Calculated properties

Measurements on YNbO4 (monoclinic fergusonite, C2/c) find a band gap of 4.55 eV (powder, UV-vis diffuse reflectance). When tetragonal YNbO4 (space group I41/a) is calculated with HSE06 hybrid DFT, the theoretical bandgap energy is 5.46 eV.
We ran HSE06 hybrid DFT on Cs3NaAu2AsP (space group #6) and found that its theoretical bandgap energy is 0.87 eV.
We ran PBE0-1/3 on ZnAlPS (space group #160) (+2% biaxial strain in the (10-10) plane) and found that its theoretical bandgap energy is 4.04 eV.
We ran r2SCAN+SOC on HfTiSi (space group #139) and found that its theoretical bandgap energy is 0.00 eV.
We ran optB88-vdW on CsYTe2 (space group #160) and found that its theoretical bandgap energy is 1.40 eV.
When HfSn2S6 (space group #148) is calculated with HSE06+D3(BJ), the theoretical bandgap energy is 1.39 eV.
When NbMoSi4 (space group #12) (at 1.5 GPa) is calculated with r2SCAN+D3(BJ), the theoretical bandgap energy is 0.00 eV.
We ran HSE06 hybrid DFT on SnZnSeTe (space group #31) and found that its theoretical bandgap energy is 1.35 eV.
In the lab, Mo2N (phase not stated) shows a band gap of 0 eV (a metal, no gap). When Mo2N (space group #166) is calculated with HISS, the theoretical bandgap energy is 0.00 eV.
We ran TPSSh on KRb2InCl6 (space group #148) (on the lattice of Cs2KInCl6) and found that its theoretical bandgap energy is 4.86 eV.
When Zr3GeO8 (space group #12) is calculated with DFT-LDA, the theoretical bandgap energy is 2.16 eV.
When SnTiSiGeO7 (space group P1) (on the lattice of SnHfSiGeO7) is calculated with HSE06 hybrid DFT, the theoretical bandgap energy is 2.80 eV.
When BaSrPd2Si2Ge4 (space group #38) is calculated with HSE06 hybrid DFT, the theoretical bandgap energy is 0.00 eV.
When VWNbRu (space group F-43m) (on the lattice of VWMoRu) is calculated with HSE06 hybrid DFT, the theoretical bandgap energy is 0.00 eV.
We ran HSE06 hybrid DFT on CsCuSe (space group #63) and found that its theoretical bandgap energy is 2.78 eV.
We ran HSE06+D3(BJ) on In3GaSb4Se4 (space group #8) and found that its theoretical bandgap energy is 1.37 eV.